Simulation summary

- rhombohedral B1 Ga4 P5 (R3m, No. 160): DFT (PBEsol) directionally averaged hole effective mass (harmonic mean) 0.224 m_0
- rhombohedral Mo1 S2 (R-3m, No. 166), at the lattice parameters of NbS₂: rev-vdW-DF2 near-Fermi-level density of states (DOS, window half-width ≈ 0.2 eV) 0.483 states/eV per atom, Fermi-surface average of v_F 3.179 10⁵ m/s
- rhombohedral As1 Cu1 K2 P1 Rb3 (R-3m, No. 166), R-3m-ordered, unlike-pair fraction 0%: hybrid DFT (HSE06) E_form -0.33 eV per atom
- beta-CuCNS (R3m), -2% biaxial strain in the (10-10) plane: WC cell volume per atom 16.8 Å³/atom; vs experiment: unstrained CuCNS (Pbca): volume = 16.53 Å³/atom (diffraction)
- orthorhombic Co1 Ni1 Ta1 (Cmcm, No. 63): DFT (PBEsol) near-Fermi-level density of states (DOS, window half-width ≈ 0.2 eV) 0.741 states/eV per atom, polycrystalline shear modulus in the Voigt-Reuss-Hill approximation 94.68 GPa, Hill-averaged Young's modulus 252.5 GPa, Poisson's ratio (Voigt–Reuss–Hill average) 0.334, aggregate compressional wave velocity V_P 5.379 km/s, transverse elastic wave velocity in the polycrystal 2.688 km/s
- triclinic C₆H₁₂O₂ (P-1, No. 2): HSE06+D3(BJ) cell volume per atom 8.6 Å³/atom; vs experiment: volume = 8.85 Å³/atom (150 K, diffraction)
- orthorhombic Ge1 Li8 O8 Sn1 (Amm2, No. 38), [010], [001] shear strain component = +1.5%: DFT (r2SCAN) theoretical direct gap E_g,dir 3.938 eV
- trigonal Au1 Ca6 Pt2 (P-31m, No. 162): PET-OMat-S (machine-learned potential) cell volume per atom 32.9 Å³/atom
- V7Si (I4/mmm): DFT (r2SCAN) refractive index at 589 nm 3.452, refractive index at 193 nm 1.154
- LiYbAg2Sb2 (P-3m1): r2SCAN+SOC (remark: doubtful: the average over energy may be far from the value at the Fermi level itself, and can even change the other way) near-Fermi-level density of states (DOS, window half-width ≈ 0.2 eV) 1.799 states/eV per atom
- tetragonal Pt5 V3 (P4/mmm, No. 123): PET-OMat-S (machine-learned potential) C44 97.30 GPa, Poisson's ratio (Voigt–Reuss–Hill average) 0.302, aggregate compressional wave velocity V_P 4.700 km/s, transverse elastic wave velocity in the polycrystal 2.502 km/s, θ_D from elastic constants 340.5 K
- LuBiC3N6 (R3), +2% biaxial strain in the (0001) plane: hybrid DFT (HSE06) theoretical direct gap E_g,dir 4.086 eV, strain energy per atom 2.886 meV per atom, mean in-plane normal stress in the tension-positive convention 1.590 GPa
- hexagonal O3 Os1 (P6/mmm, No. 191): hybrid DFT (HSE06) theoretical bandgap energy 0.00 eV
- Pt5Si2 (C2/c): DFT (PBEsol) theoretical bandgap energy 0.00 eV
- tetragonal As1 Pt5 Y1 (P4/mmm, No. 123): WC near-Fermi-level density of states (DOS, window half-width ≈ 0.2 eV) 0.281 states/eV per atom
- monoclinic C₁₆H₆F₄N₂O₂ (P2₁/c, No. 14), pressurized to 2 GPa: r2SCAN+D3(BJ)-ATM electron effective mass m* 3.91 m_0
- cubic Ca6 In2 O1 (Fm-3m, No. 225), -1% equibiaxial strain in (110): HSE03 near-Fermi-level density of states (DOS, window half-width ≈ 0.2 eV) 0.925 states/eV per atom, strain energy per atom 1.349 meV per atom, mean in-plane normal stress in the tension-positive convention -0.767 GPa
- rhombohedral Mn1 O3 Zr1 (R3c, No. 161): PET-OMat-S (machine-learned potential) polycrystalline shear modulus in the Voigt-Reuss-Hill approximation 64.56 GPa, Hill-averaged Young's modulus 170.7 GPa, C11 262.2 GPa, C12 132.9 GPa, C13 112.4 GPa, C33 211.4 GPa
- tetragonal Cu2 Ir4 Ti1 Zr1 (P4/mmm, No. 123), +1% equibiaxial strain in (100): DFT (PBEsol) near-Fermi-level density of states (DOS, window half-width ≈ 0.4 eV) 0.712 states/eV per atom, strain energy per atom 2.605 meV per atom, mean in-plane normal stress in the tension-positive convention 3.291 GPa
- hcp Fe (P6₃/mmc, No. 194), [11-20], [1-100] shear strain component = +3.6%: hybrid DFT (HSE06) theoretical bandgap energy 0.00 eV; vs experiment: unstrained Fe (phase not stated): band gap = 0 eV (a metal, no gap)
- orthorhombic B6 N1 P5 (Pmm2, No. 25), -3% equibiaxial strain in (001): DFT (r2SCAN) electron effective mass m* 0.37 m_0
- wurtzite ZnTe: optB88-vdW theoretical direct gap E_g,dir 0.926 eV; vs experiment: ZnTe (P63mc): band gap = 2.3 eV (nanostructure, micro-photoluminescence of single nanowires at room temperature)
- rhombohedral B2 O6 Pb1 Zr1 (R-3, No. 148), pressurized to 12 GPa: GLLB-SC theoretical bandgap energy 6.41 eV
- tetragonal Mn1 Sc1 Si1 (P4/nmm, No. 129): DFT (r2SCAN) theoretical bandgap energy 0.00 eV